| compound | space group | system | method | remark | result | lab value |
|---|---|---|---|---|---|---|
| Ti<sub>2</sub>Pd<sub>2</sub>AlSb | I-42d | C<sub>Sb</sub> | r2SCAN with HSE06 band edges | - | number of unpaired electrons (q = 0) 1; number of unpaired electrons (q = -1) 0.00 | - |
| brownmillerite-type Ca<sub>2</sub>Al<sub>2</sub>O<sub>5</sub> | - | Al<sub>Ca</sub>, optimal growth conditions for forming the defect | r2SCAN with HSE06 band edges | - | defect formation energy at the valence band maximum (q = +1) -1.58 eV; defect formation energy at the valence band maximum (q = -1) 7.95 eV | - |
| Ru<sub>2</sub>MnSn | Fm-3m | (110) surface plane, Ru<sub>2</sub>MnSn-terminated, with Ru<sub>2</sub>MnSn beneath | DFT-r2SCAN | - | Δz of surface Ru (positive away from the slab center) -0.14 Å; Δz of surface Sn (positive away from the slab center) 0.19 Å; Δz of surface Mn (positive away from the slab center) -0.04 Å | - |
| Sr<sub>2</sub>ZnAl<sub>3</sub> | Cm | (010) surface plane, Sr<sub>2</sub>ZnAl<sub>3</sub>-terminated, with Sr<sub>2</sub>ZnAl<sub>3</sub> beneath | DFT-r2SCAN | - | E<sub>surf</sub> 0.90 J m-2 | - |
| Sr<sub>3</sub>MgRh<sub>3</sub> | Cmcm | (100) surface plane, Sr<sub>3</sub>MgRh<sub>3</sub>-terminated, with Sr<sub>3</sub>MgRh<sub>3</sub> beneath | DFT-r2SCAN | - | E<sub>vac</sub> − E<sub>F</sub> 3.08 eV | - |
| cubic In<sub>2</sub>O<sub>3</sub> | - | Ti<sub>In</sub>–Va<sub>In</sub> center | DFT-r2SCAN | the host may rearrange around Ti_In–v_In(+2); the host may rearrange around v_In(+1) | complex binding energy for Ti<sub>In</sub><sup>1+</sup> + Va<sub>In</sub><sup>1+</sup> -> (Ti<sub>In</sub>-Va<sub>In</sub>)<sup>2+</sup> (> 0 is attractive) 0.24 eV | - |
| InN | F-43m | interstitial H | DFT-HSE06 | - | (1+/0) thermodynamic transition level above the valence band edge 0.47 eV; (1+/0) thermodynamic transition level below the conduction band edge 0.00 eV | - |
| Ca<sub>3</sub>BN<sub>3</sub> | P4/mmm | - | DFT-r2SCAN | - | mean atomic volume 14.6 Å³/atom | volume 14.78 Å³/atom (diffraction) |
| β-Ga<sub>2</sub>O<sub>3</sub> | C2/m | Li<sub>Ga</sub>–Si<sub>Ga</sub> center | DFT-HSE06 | - | (1+/0) thermodynamic transition level above the valence band edge 1.11 eV; (1+/0) thermodynamic transition level below the conduction band edge 3.07 eV; (0/1-) thermodynamic transition level above the valence band edge 1.33 eV; (0/1-) thermodynamic transition level below the conduction band edge 2.85 eV | - |
| NdNiAl<sub>4</sub> | Cmcm | pair of Al_Ni and Ni_Al antisite defects, charge: 0 | DFT-r2SCAN | - | energy required to interchange two atoms on nearby lattice sites 1.74 eV | - |
| Sn2TeS3 | C2/m | S on Sn's site, site 4i at 0.25 0 0.5, in the growth that favours it most | r2SCAN+rVV10 with HSE06 band edges | further charges may be stable | ΔH<sub>f</sub> (E<sub>F</sub> = E<sub>VBM</sub> + E<sub>g</sub>/2) 2.49 eV | - |
| LiCl·H<sub>2</sub>O | Cmcm | Va<sub>Cl</sub> | DD-RSH-CAM | - | (1+/1-) thermodynamic transition level above the valence band edge 6.14 eV; (1+/1-) thermodynamic transition level below the conduction band edge 3.11 eV | - |
| hexagonal La2O3 | P-3m1 | vacancy of La next to a vacancy of O | DFT-HSE06 | - | metastable (3-/4-) thermodynamic transition level above the valence band edge 5.27 eV; metastable (3-/4-) thermodynamic transition level below the conduction band edge 0.04 eV | - |
| M'-YTaO<sub>4</sub> | - | (11-1) surface plane, O-terminated, with 2 O beneath, from the bulk band edges | DFT-HSE06 | - | ionization potential (IP) 8.26 eV | - |
| CrRhSnO<sub>6</sub> | P4<sub>2</sub>nm | - | DFT-r2SCAN | - | DOS at E<sub>F</sub> with SOC 0.08 per eV per atom | - |
| beta-TaON | P2<sub>1</sub>/c | Va<sub>N</sub> | DFT-HSE06 | - | (3+/1+) thermodynamic transition level above the valence band edge 1.78 eV; (3+/1+) thermodynamic transition level below the conduction band edge 1.37 eV | - |